Simulation summary

PBE run on VSSe (space group P-6m2), +1% biaxial strain in the (0001) plane finished: calculated E_g = 0.00 eV
PBEsol run on GaAlSe3 (space group Cm) finished: first-shell ⟨d⟩ at the Se site = 2.523 Å
PET-MAD-S 1.6 (machine-learned potential) run on CuS (space group P42/mmc), at 20 GPa finished: cell volume per atom = 14.7 A^3/atom; vs measured: CuS (P63/mmc) at ambient pressure: volume 17.04 Å³/atom (diffraction)
GLLB-SC run on Ge2SSe (space group Pmn21), -0.5% biaxial strain in the (010) plane finished: average electron effective mass = 0.30 m_0
HSE06 run on KCr3O8 (space group C2/m) finished: calculated E_g = 2.36 eV
PBEsol run on SrAl2PbO6 (space group P4/mmm), at 3 GPa finished: cell volume per atom = 10.5 A^3/atom
GW (G₀W₀@LDA) run on rhombohedral BaTiO3 (space group R3m) finished: calculated E_g = 4.25 eV; vs measured: BaTiO3 (perovskite, P4mm): band gap 3.3 eV (approximate)
PBEsol run on LuCuSn (space group P63mc), +0.8% biaxial strain in the (10-10) plane finished: calculated E_g = 0.00 eV
PBEsol run on Cd4AgGaO6 (space group P2/m) (remark: doubtful) finished: average DOS within approximately ±0.4 eV of the Fermi level = 0.122 states/eV per atom
PBE run on In3Cu5O4 (space group Cm) (remark: doubtful) finished: average DOS within approximately ±0.4 eV of the Fermi level = 0.205 states/eV per atom
PBEsol run on Sn2Si3Ge5 (space group R3m), +6.75% shear strain between [010] and [001] finished: strain energy E_s = 13.89 meV/atom, shearing stress = 2.693 GPa
PBEsol run on ZrTi2NiSi4 (space group Pm), +1.5% shear strain between [100] and [010] finished: average DOS within approximately ±0.2 eV of the Fermi level = 0.575 states/eV per atom
PET-OMat-S (machine-learned potential) run on PtPdGe2 (space group Pmn21), at 7.5 GPa finished: cell volume per atom = 15.9 A^3/atom
PET-OMAD-S (machine-learned potential) run on KIr4O8 (space group I4/m), -2% biaxial strain in the (001) plane finished: strain energy E_s = 6.110 meV/atom, half-trace of the in-plane stress tensor (compression negative) = -4.129 GPa
PBE run on monoclinic HfO2 (space group P21/c) finished: longest O bond length in the first coordination shell = 2.261 Å
MACE-MPA-0 (machine-learned potential) run on BaCaZr2O6 (space group Pm) (remark: doubtful) finished: bulk modulus = 128 GPa
rSCAN run on Cr2CN (space group P-6m2) finished: average DOS within approximately ±0.2 eV of the Fermi level = 0.440 states/eV per atom
PBE run on PbSnSbBi (space group R3m) finished: enthalpy of formation = 0.14 eV/atom
HSE06@PBE run on Ga7BP8 (space group Pm), on the lattice of Ga7BAs8 finished: calculated direct band gap = 1.531 eV
MACE-MPA-0 (machine-learned potential) run on V3Fe3Co2 (space group P-4m2), +0.5% biaxial strain in the (001) plane finished: cell volume per atom = 12.0 A^3/atom
PBEsol run on GeSiO4 (space group F-43m), at 1.5 GPa (remark: doubtful) finished: cell volume per atom = 18.6 A^3/atom
vdW-DF run on Hg2SSe (space group P3m1), +2% uniaxial strain along [0001], other dimensions held finished: lowest zone-centre optic mode frequency (negative when imaginary) = 23.05 cm-1
PBEsol run on AlN (space group Fm-3m) finished: mean electronic dielectric constant ε_∞ = 5.154; vs measured: AlN (P63mc): electronic permittivity 4.6
PBE run on Lu2Ge2O5 (space group P-3m1), at 6 GPa finished: unit cell dimension a = 3.361 Å, mean nearest-neighbor separation = 2.244 Å, shortest bond length from Ge to its first coordination sphere = 2.363 Å, longest Ge bond length in the first coordination shell = 2.388 Å
r²SCAN run on ZrTaWN3 (space group P3m1), at 5 GPa finished: average DOS within approximately ±0.2 eV of the Fermi level = 0.422 states/eV per atom
CHGNet 0.3.0+D3(BJ) (machine-learned potential) run on MoTe2, two-dimensional crystal, -0.8% uniaxial strain in its plane, at right angles to a shortest lattice vector finished: lowest zone-centre optic mode frequency (negative when imaginary) = 96.33 cm-1
PBE+U run on Li2Zr2MnF14 (space group C2/m) finished: largest local magnetic moment (spin contribution) = 3.130 μ_B
SevenNet-0 (machine-learned potential) run on LuBiAl2O6 (space group P4/mmm) finished: enthalpy of formation = -2.61 eV/atom
PBE run on SrSn2O3 (space group P21/m) finished: cell volume per atom = 18.4 A^3/atom
PBE run on SnHfO2S (space group P4/mmm), at 4 GPa finished: cell volume per atom = 17.0 A^3/atom
PBEsol run on MoCo2Ge (space group Fm-3m) (remark: without LO-TO splitting) finished: top zone-centre optical mode = 201 cm-1
PBE run on Na2Pd3Ni3Ge4 (space group P6/mmm), +0.5% uniaxial strain along [0001] finished: unit cell dimension a = 5.547 Å, c-axis lattice parameter = 7.557 Å, ρ = 6.860 g/cm^3, mean nearest-neighbor separation = 2.570 Å, shortest bond length from Ge to its first coordination sphere = 2.393 Å, longest Ge bond length in the first coordination shell = 2.563 Å